Calculated properties

Sc2TaBiO8 (I-4) by r2SCAN+rVV10 → theoretical Eg 2.05 eV
MgSiN2 (P3m1) by B3LYP → theoretical Eg 3.33 eV [lab value: MgSiN2 (Pna21): band gap 5.6 eV (X-ray emission and absorption)]
WSSe (P-3m1), (0001) in-plane biaxial strain of +3% by GW (G0W0 from PBE) (remark: doubtful) → theoretical Eg 1.35 eV [lab value: WSSe (P3m1): optical gap 1.89 eV (film, 1 layer, 4 K, reflectance contrast and photoluminescence)]
YGaN2 (P3m1) by PBE+SOC → theoretical Eg 0.85 eV
AlSb by GW (G0W0 from PBE) → theoretical Eg 1.73 eV [lab value: band gap 1.58 eV (indirect)]
SrCaTi2O6 (P4/mmm) by hybrid DFT (HSE06) → theoretical Eg 3.28 eV
ordered Sn0.5Si0.5O2 (Cmmm), (001) in-plane biaxial strain of +1.5% by PBEsol+D3(BJ) → theoretical Eg 1.52 eV
PdIn (Pm-3m), P = 10 GPa by DFT-PBE → theoretical Eg 0.00 eV [lab value: PdIn (B2, Pm-3m) at ambient pressure: band gap 0 eV (a metal, no gap)]
PbBeS2 (P-6m2) by HSEsol → theoretical Eg 1.63 eV
Ta2O5 (Cmmm), +2.4% biaxial strain in the (010) plane, other dimensions held by PBE0@PBE → theoretical Eg 4.45 eV [lab value: unstrained Ta2O5 (phase not stated): band gap 3.9 eV]
InGeSbTe4 (I-4m2) by HSEsol → theoretical Eg 0.00 eV
TiOBr, 2D sheet by DFT-PBEsol → theoretical Eg 0.00 eV
Na6S2HCl (C2) by DFT-PBEsol → theoretical Eg 2.56 eV
BAl2N3 (P3m1), at 9 GPa by PBE+D2 → theoretical Eg 3.10 eV
ordered Ge0.25Si0.75O2 (P3), (0001) in-plane biaxial strain of -1% by r2SCAN+D3(BJ) → theoretical Eg 5.54 eV
B1 RbBr by HSE06+D4 → theoretical Eg 5.33 eV [lab value: band gap 7.2 eV]
Pt4Au3Ag2Sn3 (P-3m1) by DFT (LDA) → theoretical Eg 0.00 eV
In2GaAlAs4 (R3m) by WC → theoretical Eg 0.00 eV
ordered Zr0.5Hf0.5Se2 (P-4m2) by GLLB-SC → theoretical Eg 1.04 eV
Na6ZnSn2 (C2/m) by optB88-vdW → theoretical Eg 0.00 eV
ordered In0.5Ga0.5N (P3m1), P = 6 GPa by GLLB-SC → theoretical Eg 1.06 eV [lab value: In0.5Ga0.5N (alloy, wurtzite, P63mc): band gap 1.75 eV (film, 295 K, optical absorption)]
α-BiFeO3 by DFT-PBEsol → theoretical Eg 0.85 eV
rocksalt ScBi (Fm-3m), uniaxial strain ∥ [111]: +1%, transverse dimensions constant by DFT (r2SCAN) → theoretical Eg 0.00 eV
Ni6CSn2 (P-62m) by DFT (LDA) → theoretical Eg 0.00 eV